Calculated properties

In the lab, ScN (Fm-3m) shows a volume of 11.39 Å³/atom (diffraction). We ran r2SCAN on rock-salt ScN (space group Fm-3m) and found that its cell volume per atom is 11 A^3/atom.

When Sn4Se5 (space group I4/m) is calculated with r2SCAN, the cell volume per atom is 28 A^3/atom.

As measured, LiNbO3 (R3c) has a volume of 10.55 Å³/atom (diffraction). When ferroelectric LiNbO3 (space group R3c) is calculated with PET-OMat-S (machine-learned potential), the cell volume per atom is 11 A^3/atom.

We ran vdW-DF-cx on AlBNP (space group P3m1, #156) (P = 5 GPa) and found that its cell volume per atom is 11 A^3/atom.

As measured, LaScO3 (Pnma) has a volume of 13.31 Å³/atom (diffraction). When LaScO3 (space group R-3, #148) is calculated with HSE06, the cell volume per atom is 14 A^3/atom.

We ran r2SCAN+SOC on ZrMo3Ga2C2 (space group P3m1, #156) and found that its cell volume per atom is 14 A^3/atom.

We ran r2SCAN+rVV10 on SnWS4 (space group Cm) and found that its cell volume per atom is 21 A^3/atom.

When ScNi4Ga (space group Cmmm) is calculated with HSE03, the cell volume per atom is 13 A^3/atom.